* L12 Ir3Zr (111), film thickness 13.8 Å: BLYP density of states within about 0.2 eV of the Fermi energy 0.944 states/eV per atom
* CdPb3S4 (11-20) (space group R-3m, No. 166), film thickness 6.1 Å: HSE06 E_vac − E_VBM 5.09 eV
* ordered Zr0.5Ti0.5O2 (100) (space group Pmma, No. 51), film thickness 7.8 Å: TPSS theoretical minimum direct energy gap 3.007 eV [experiment: bulk Zr0.5Ti0.5O2 (alloy, Pbcn): band gap 3.65 eV (diffuse reflectance at room temperature)]
* Mn2SSe (space group R-3m): PBEsol cell parameter a 3.658 angstrom, lattice parameter c 17.69 angstrom
* ordered Sn0.5Ge2Si0.5N4 (space group C2/m, No. 12), neutral antisite Sn on the Ge sublattice (4-fold site), 28-atom supercell: r2SCAN mean radial displacement of the defect's first coordination shell (positive outward) 0.107 angstrom, largest displacement of a host atom 0.133 angstrom
* ZrSiC2 (11-20) (space group P63mc, No. 186), film thickness 6.6 Å: PBE average nearest-neighbour interatomic distance 1.926 angstrom, film thickness (nucleus to nucleus) 5.266 angstrom, smallest interatomic separation 1.798 angstrom
* In4Ga2P3As3 (space group P3m1): PBEsol cell parameter a 4.129 angstrom, lattice parameter c 20.29 angstrom
* ordered Hg0.5Zn0.5S0.5Se0.5 (11-20) (space group P3m1, No. 156), film thickness 6.1 Å: PBEsol E_vac − E_VBM 5.82 eV
* CuSn, (10-10) film, with a thickness of about 7 Å: MS2 work function 4.27 eV
* InS (space group P63/mmc, No. 194), sheet, 3 layers thick: r2SCAN conduction band minimum below the vacuum level 4.59 eV
* BiSbS3 (space group Cm, No. 8), sheet, 1-layer: PBE+D3(BJ) (remark: doubtful) E_vac − E_VBM 6.02 eV
* ordered AlAs0.5Sb0.5 (space group R3m, No. 160), Zn substitutional on Al (next to 3 As and 1 Sb), on 1 of 14 sublattice sites: PET-MAD-S 1.6 (machine-learned potential) substitution energy 0.55 eV
* Fe2SrAs2 (space group I4/mmm, No. 139): SevenNet-0 (machine-learned potential) atomic volume 18.4 Å³ per atom [experiment: volume 19.04 Å³/atom (diffraction)]
* SnSbPS6 (space group R3, No. 146), Ga substitutional on Sn, on 1 of 4 sublattice sites: PBE+D3(BJ) (remark: doubtful) cell spin magnetic moment 0.184 μ_B, largest local magnetic moment (spin contribution) 0.009 μ_B
* Ti2O, (10-11) film, t ≈ 11 Å, outermost Ti atoms replaced with Co: HSE06 theoretical E_gap 0.00 eV
* Sn2Pb3Se2Te3 (010) (space group Imm2, No. 44), film thickness 12.5 Å: WC (remark: doubtful: it includes the strain energy of another functional's geometry) γ_surf 0.19 J m⁻²
* ordered Sn0.5Ge0.5O (space group P4/nmm, No. 129), neutral missing O atom (next to 4 Ge), 32-atom cell, chemical potentials of the pure elements: rev-vdW-DF2 defect formation energy 4.19 eV
* Ni2GeSi, (100) film, about 9 Å thick, with Sn for the outermost Ge: PBEsol density of states within about 0.2 eV of the Fermi energy 0.345 states/eV per atom
* Zr2HfN3 (space group P-3m1, No. 164), O substitutional on N (next to 3 Hf and 3 Zr), on 1 of 12 sublattice sites: PBEsol density of states within about 0.4 eV of the Fermi energy 0.329 states/eV per atom
* ordered Ge0.25Si0.75 (space group P3m1, No. 156), neutral antisite Si on the Ge sublattice (site 3 of 3), 48-atom supercell: PBEsol mean radial displacement of the defect's first coordination shell (positive outward) -0.032 angstrom, largest displacement of a host atom 0.043 angstrom
* rock-salt AgCl (space group Fm-3m), (001) surface, 21.8 Å film: PBE0@PBE E_vac − E_VBM 7.02 eV [experiment: AgCl (Fm-3m): ionisation energy 6 eV (photoemission threshold)]
* ordered W0.5Mo0.5 (110) (space group Cmme, No. 67), film thickness 5.1 Å: EAM (force field) γ_surf 2.76 J m⁻²
* CuNiCo (110) (space group I4mm, No. 107), film thickness 3.5 Å: PBE density of states within about 0.2 eV of the Fermi energy 1.126 states/eV per atom, degree of spin polarisation around EF -67.33 %, largest local magnetic moment (spin contribution) 1.864 μ_B
* ZnHg2TeS2 (space group Imm2, No. 44): r2SCAN transverse wave speed cT in a polycrystalline solid 1.647 km s⁻¹, ΘD (elastic) 184.7 K